Calculated properties

compound & symmetry & case & observed & functional & remark & result \\
\hline
monoclinic HfSSe & C2/m & - & - & HISS & - & calculated direct band gap 1.874 eV; direction-averaged hole mass m$_h$ (harmonic mean) 0.312 m0 \\
tetragonal Cd$_2$InNaS$_4$(100) surface & I-42m & film 15.1 angstroms in thickness & - & HISS & - & calculated direct band gap 2.673 eV \\
tetragonal SrTe$_2$(100) surface & I4/mcm & film 3.5 angstroms in thickness & - & DFT-HSE06 & - & calculated direct band gap 1.584 eV \\
cubic CaSnSr(110) surface & F-43m & film 10.9 angstroms in thickness & - & HSEsol & - & calculated direct band gap 0.992 eV \\
Janus SSeSn & P3m1 & free-standing 2D crystal, N = 5 layers & - & HSE06@PBE & - & calculated direct band gap 1.325 eV \\
α-cristobalite silica & P4$_1$2$_1$2 & - & SiO2 (P42/mnm): optical gap = 8.75 eV (single crystal, 290 K, optical absorption threshold) & SCAN & - & calculated direct band gap 6.157 eV \\
BiSeI & P21/m & sheet, 1 layer & BiSeI (Pnma): smallest direct gap = 1.39 eV (film, room-temperature photoluminescence peak) & r²SCAN+D3(BJ) & - & calculated direct band gap 2.338 eV \\
rhombohedral germanium phosphide (GeP) & R-3m & free-standing 2D crystal, 1-layer slab & bulk GeP (C2/m): band gap = 0.9 eV & HSE06+D3(BJ) & - & calculated direct band gap 2.965 eV \\
trigonal BN$_2$Sc(11-20) surface & P3m1 & film 4.6 angstroms in thickness & - & HLE17 & - & calculated direct band gap 1.547 eV \\
ZnInAsSe & R3m & - & - & DFT (LDA) & doubtful: the gap is so narrow that the bands may be crossed or inverted & calculated direct band gap 0.040 eV \\
tetragonal Hg$_2$MgTe$_5$Zn$_2$(100) surface & I-4m2 & film 8.9 angstroms in thickness & - & DFT-HSE06 & - & calculated direct band gap 1.732 eV \\
InGa2B2P5 & R3m & (11-20) surface, 5.4 Å film & - & DFT-HSE06 & doubtful: the cells may differ in a second way, such as a distortion that only some of them made, so their differences needn't come from the stated change & calculated direct band gap 0.666 eV \\
trigonal As$_2$Cd$_2$Ra(11-20) surface & P-3m1 & film 4.5 angstroms in thickness & - & DFT-r2SCAN & - & calculated direct band gap 1.128 eV \\
rhombohedral BiKSTe(11-20) surface & R3m & film 4.3 angstroms in thickness & - & DFT-r2SCAN & - & calculated direct band gap 2.364 eV \\
rhombohedral CdMg$_2$Se$_5$Zn$_2$(11-20) surface & R3m & film 4.1 angstroms in thickness & - & DFT-HSE06 & - & calculated direct band gap 3.226 eV \\
orthorhombic BaCu$_2$HfSe$_4$ & I222 & - & - & HISS & - & calculated direct band gap 2.697 eV; direction-averaged hole mass m$_h$ (harmonic mean) 0.520 m0 \\
In2HfCl2Br4 & C2/m & (110) surface, 11.7 Å film & - & r²SCAN+SOC & - & calculated direct band gap 3.046 eV \\
orthorhombic GaMgNO(100) surface & Pca2$_1$ & film 14.0 angstroms in thickness & - & DFT (LDA) & - & calculated direct band gap 1.737 eV \\
tetragonal cadmium oxide (CdO) & I4/mcm & - & CdO (Fm-3m): smallest direct gap = 2.28 eV & N12-SX & - & calculated direct band gap 1.912 eV \\
monoclinic S$_7$SeZr$_4$ & Cm & free-standing 2D crystal, N = 2 layers & - & GW (G₀W₀@PBEsol) & - & calculated direct band gap 1.956 eV \\
orthorhombic calcium zirconate & Pnma & - & - & DFT-HSE06 & - & calculated direct band gap 5.675 eV \\
monoclinic HfS$_2$Se$_2$Ti & C2/m & free-standing 2D crystal, N = 4 layers & - & DFT-r2SCAN & - & calculated direct band gap 0.222 eV \\
tetragonal GeO$_4$Si & P-42$_1$m & - & - & HSE06@PBE & - & calculated direct band gap 5.096 eV \\
Li6AsSb & P-6m2 & (11-20) surface, 11.2 Å film & - & DFT-HSE06 & - & calculated direct band gap 1.328 eV \\
orthorhombic Ga$_2$NP(110) surface & Pmc2$_1$ & film 9.1 angstroms in thickness & - & HISS & - & calculated direct band gap 2.790 eV \\
BeSb$_2$Sn & - & thin film exposing the (110) face, roughly 11 angstroms thick, using the ordered phase's crystallographic axes & - & HISS & - & calculated direct band gap 0.780 eV \\
CdHg4STe4 & Imm2 & (100) surface, 6.8 Å film & - & DFT-HSE06 & - & calculated direct band gap 1.603 eV \\
monoclinic potassium dichloroiodate (KICl$_2$) & C2/c & (001) surface, film 17.3 angstroms in thickness & - & DFT-r2SCAN & - & calculated direct band gap 2.745 eV \\
Ga5P3As2 & Cm & (010) surface, 3.9 Å film & GaP0.6As0.4 (alloy, F-43m): smallest direct gap = 2.16 eV (polycrystal, 1e+17 carriers per cm³, 300 K, electroreflectance) & DFT-HSE06 & - & calculated direct band gap 2.664 eV \\
monoclinic Cd$_5$S$_2$Se$_3$(100) surface & C2 & film 18.9 angstroms in thickness & - & sX-LDA & - & calculated direct band gap 1.167 eV \\
triclinic Bi$_3$S$_4$Sb$_3$Te$_5$ & P1 & free-standing 2D crystal, N = 2 layers & - & rVV10 & - & calculated direct band gap 0.356 eV \\
tetragonal CsI$_2$Li(001) surface & P4/nmm & film 10.5 angstroms in thickness & - & HISS & - & calculated direct band gap 5.252 eV \\